When alpha-Sn (Fd3̄m, no. 227) is calculated with r2SCAN+SOC, the DOS within ~0.2 eV of E_F is 0.040 states/eV per atom.
When Li₃Hg₂In₃Te₈ (P4̄, no. 81) is calculated with SCAN+rVV10, the hole effective mass (harmonic mean over directions) is 0.274 m0.
We ran mBJ on YZnSbO (P4/nmm) and found that its hole effective mass (harmonic mean over directions) is 0.344 m0.
We ran r²SCAN on Ta₃AlC₂ MAX phase (+1% uniaxial strain along [1-100]) and found that its atomic volume is 13.3 Å^3/atom. When unstrained Ta3AlC2 (P63/mmc) is measured, the volume is 13.18 Å³/atom (293 K, diffraction).
We ran r²SCAN on orthorhombic CuGeO₃ (Pmma, no. 51) (remark: not the ground state) and found that its max. atomic spin moment m_s is 0.713 μ_B.
When Ba₃Ca (Cmmm, no. 65) is calculated with r²SCAN (remark: doubtful), the average v_F is 2.470 10⁵ m/s.
We ran PBEsol on HfIn₃N₄ (Pm3̄m, no. 221) (-0.8% biaxial strain in the (110) plane) and found that its atomic volume is 12.6 Å^3/atom.
We ran HSEsol on wurtsalt ZnZrN₂ (+1.5% biaxial strain in the (0001) plane) and found that its calculated E_gap is 3.17 eV.
When Mg₂Cd₄SeTe₅ (P3m1, no. 156) is calculated with HSE06, the atomic volume is 33.6 Å^3/atom.
When CdHgZn2Se4 (P3m1) (+6.75% shear strain between [11-20] and [1-100]) is calculated with DD-PBE0, the calculated direct band gap is 0.810 eV.
We ran HSEsol on anti-ThCr2Si2-type Er₂BiO₂ and found that its atomic volume is 19.2 Å^3/atom.
When CSi₃ (P3m1, no. 156) is calculated with PBEsol, the lowest optical-branch frequency at the BZ center (negative for an imaginary mode) is 66.96 cm-1.
When Mg₂CuInSe₄ (Cm, no. 8) is calculated with optB88-vdW, the atomic volume is 26.5 Å^3/atom.
We ran r2SCAN+D3(BJ) on SbO2At (Cmcm) (-1% biaxial strain in the (001) plane) and found that its atomic volume is 19.9 Å^3/atom.
When YNi₂B₂C (I4/mmm, no. 139) (-2.4% biaxial strain in the (100) plane) is calculated with PBEsol+DMFT, the long-time d-shell moment in the paramagnet (maximum over sites) is 0.036 μ_B, the largest equal-time local magnetic moment of any d shell is 1.036 μ_B and the quasiparticle mass renormalisation is 1.155.
When CsKAuP (P21/m) is calculated with PET-OMat-S (machine-learned potential), the Debye characteristic temperature from elastic data is 90.40 K.
We ran r2SCAN+D3(BJ)-ATM on Sc2ZnGeN4 (I-4) (+0.8% biaxial strain in the (110) plane) and found that its average electronic part of the relative permittivity is 6.083 and its orientationally averaged refractive index in the long-wavelength limit is 2.466.
When tetragonal CsN₃ is calculated with vdW-DF-cx, the formation energy from the elements is -0.46 eV per atom. When it is measured, the formation enthalpy is -2.4 kcal/mol (298 K).
When AuCuAl₂Te₄ (I4̄2m, no. 121) is calculated with PBEsol, the electron effective mass m* is 0.06 m0.
When Bi₁₂SnO₂₀ (I23, no. 197) (-2.4% uniaxial strain along [111]) is calculated with r²SCAN (remark: without LO-TO splitting), the highest phonon wavenumber at q = 0 (without LO–TO splitting) is 646 cm-1.
When BaPt₃Ag₂ (P6/mmm, no. 191) is calculated with SCAN, the DOS within ~0.2 eV of E_F is 0.333 states/eV per atom.
When SrCr₂C₂ (I4/mmm, no. 139) (-1% biaxial strain in the (001) plane) is calculated with r²SCAN, the out-of-plane strain ε_⊥ for the (001) orientation is 0.834 %.
We ran r²SCAN on Al2SSeTe (Cm) (on the lattice of Ga2SSeTe) and found that its mean nearest-neighbour (NN) spacing is 2.366 Å and its average nearest-neighbor distance at the 4-coordinate Al site is 2.442 Å.
When LuInV2O8 (I-4m2) is calculated with B3LYP+SOC (remark: doubtful: the cell and its end members may not have kept one structure), the energy relative to the composition-weighted average of LuVO₄ and InVO₄ in their I41/amd forms is 8.414 meV/atom.
When In2Te (P-3m1) is calculated with MS2, the DOS within ~0.2 eV of E_F is 0.334 states/eV per atom and the average v_F is 8.050 10⁵ m/s.
We ran HSE06 on NbWMoMn (Imm2) and found that its DOS within ~0.4 eV of E_F is 0.277 states/eV per atom.
When ScYAl₂N₄ (P2/m, no. 10) is calculated with PBEsol (remark: doubtful), the electron effective mass m* is 0.34 m0.
When Bi₂O₂S (P3̄m1, no. 164) (-1% biaxial strain in the (0001) plane) is calculated with r²SCAN, the atomic volume is 18.3 Å^3/atom.
We ran PBEsol on Rb2NaTlI4 (P2/m) and found that its hole effective mass (harmonic mean over directions) is 1.114 m0, its polycrystalline shear modulus in the Voigt-Reuss-Hill approximation is 6.23 GPa, its Young's modulus (Voigt–Reuss–Hill average) is 16.27 GPa, its Poisson's ratio from the Hill-averaged bulk and shear moduli is 0.306 and its longitudinal sound speed in the polycrystalline material is 2.247 km s⁻¹.
When Ni2Ta4S11O (Cm) is calculated with r2SCAN+rVV10 (remark: doubtful: it includes the strain energy of another functional's geometry), the formation energy from the elements is -1.02 eV per atom.
We ran PBEsol on InGa₄As₂Sb₃ (Imm2, no. 44) and found that its lowest optical-branch frequency at the BZ center (negative for an imaginary mode) is 39.65 cm-1.
We ran r²SCAN on MgZn₅Te₆ (P3m1, no. 156) and found that its calculated E_gap is 1.83 eV.